HISS predicts that Sn2CdMg2Te5 (#160) has an average volume per atom of 37.8 Å3/atom.
PET-OMat-S (machine-learned potential) predicts that PbSrSe2 (#166) (remark: without LO-TO splitting) has a highest Γ-point phonon frequency of 139 cm^-1.
PET-OMat-S (machine-learned potential) predicts that AlZn2MgCa (#119) (+1.5% (001) biaxial strain) has an average volume per atom of 21.2 Å3/atom.
PBEsol gives PtZr (#51) (remark: without LO-TO splitting) a highest Γ-point phonon frequency of 198 cm^-1.
HLE17 gives Hg2Mg3Se5 (#119) a calculated lowest direct bandgap of 1.292 eV.
PBEsol predicts that SnTiGe2Te2 (P4mm) (+2.4% uniaxial strain along [001]) has an electronic density of states near the Fermi level (within about 0.2 eV) of 0.449 states/eV per atom, a strain energy per atom of 2.573 meV per atom and a uniaxial stress (+ tensile, − compressive) of 1.459 GPa.
MACE-MPA-0 (machine-learned potential) gives TaRuN2 (Pmma) an enthalpy of formation of -0.36 eV atom⁻¹.
PET-OMat-S (machine-learned potential) predicts that Zn2PdNiAs2 (#115) (-1.5% uniaxial deformation along [100]) has a strain energy per atom of 0.800 meV per atom and a uniaxial stress (+ tensile, − compressive) of -1.020 GPa.
PET-OMat-S (machine-learned potential) predicts that Zn5Sn3Se8 (R-3m) has a lowest zone-center optical phonon frequency (negative if imaginary) of -55.52 cm^-1.
PBEsol gives Be2SeS (#65) a bulk modulus B0 of 80 GPa.
rMS-RPBEl gives BTe (#42) a calculated VBM–CBM gap of 1.54 eV.
PET-OMat-S (machine-learned potential) gives InAuTe4 (#12) a lowest zone-center optical phonon frequency (negative if imaginary) of 37.35 cm^-1.
LDA predicts that WO2Cl2 (Cmcm) has an average volume per atom of 19.4 Å3/atom.
PBEsol predicts that LaAcCs2SeS3 (#6) has a static dielectric constant κ of 12.9.
PET-OMAD-S+D3(BJ) (machine-learned potential) gives Cd2ZnBeSe4 (#111) an enthalpy of formation of -0.55 eV atom⁻¹.
PBEsol predicts that Sr2RuCuSi2 (P-4m2) has an average volume per atom of 23.0 Å3/atom.
HSE06 predicts that In6Au2AgNi3 (#148) has an electronic density of states near the Fermi level (within about 0.4 eV) of 0.366 states/eV per atom, a maximum zone-centre vibrational frequency of the computational cell of 219.0 cm^-1 and a ΔE_mix vs. P-3m1 NiAuIn2 and P-3m1 NiAgIn2 of 2.062 meV per atom.
HSE06 predicts that AlInSc4 (#187) (strained +4.5% in shear between [0001] and [1-100]) has a calculated VBM–CBM gap of 0.00 eV.
optPBE-vdW predicts that RhIrMo2 (#139) has an electronic density of states near the Fermi level (within about 0.2 eV) of 0.557 states/eV per atom and a mean Fermi velocity ⟨vF⟩ of 6.762 10⁵ m/s.
r2SCAN gives AlZn3 (#221) an EPC constant λ of 0.511 and a mean free path of electrons at 300 K of 13.91 nm.
PBEsol gives Ni2AuCu3 (P4/mmm) (remark: without LO-TO splitting) a highest Γ-point phonon frequency of 266 cm^-1.
Measurements on unstrained CuNaC2 (P4/mmm) find c = 4.96 Å (X-ray powder diffraction). r2SCAN predicts that CuNaC2 (#123) (+1% uniaxial deformation along [100]) has a unit-cell edge length c of 4.913 Å, a D_calc of 2.674 g/cc, a nearest-neighbor distance averaged over all atoms of 1.760 Å, a distance from carbon to the closest atom in its first coordination shell of 1.245 Å, a distance from carbon to the furthest atom in its first coordination sphere of 1.245 Å and a mean ε_trans of -0.159 %.
PET-MAD-S 1.6 (machine-learned potential) predicts that InSc2N3 (#71) (-1.6% (010) biaxial strain) has an average volume per atom of 11.5 Å3/atom.
r2SCAN gives Ba2YAsO6 (Fm-3m) a D_calc of 6.446 g/cc, a nearest-neighbor distance averaged over all atoms of 2.108 Å, an a-axis lattice constant of 8.197 Å and an average Y-site bond length (6 nearest neighbors) of 2.236 Å.
vdW-DF-C09 gives Rb4H2O2BrCl (#6) an enthalpy of formation of -1.79 eV atom⁻¹.
vdW-DF-C09 predicts that fluorite-type nickel disilicide (remark: without LO-TO splitting) has a highest Γ-point phonon frequency of 335 cm^-1.
PBEsol gives CdCuAgSc (#216) an average volume per atom of 17.0 Å3/atom.
In experiments on unstrained TaC (Fm-3m), the volume is 11.04 Å³/atom (diffraction). AM05 gives rock-salt tantalum carbide (-1% (110) biaxial strain) an average volume per atom of 10.8 Å3/atom.
HSE06 gives Ti2Ta2CN (#164) a lowest zone-center optical phonon frequency (negative if imaginary) of 98.76 cm^-1.
PET-OMAD-S (machine-learned potential) gives Hf3TiRh2 (P4mm) a lowest zone-center optical phonon frequency (negative if imaginary) of 63.95 cm^-1.
r2SCAN gives Mg2Sc2N2SO (I4/mmm) an enthalpy of formation of -1.97 eV atom⁻¹.
vdW-DF predicts that Cu4ZrHf (#216) has an enthalpy of formation of -0.05 eV atom⁻¹.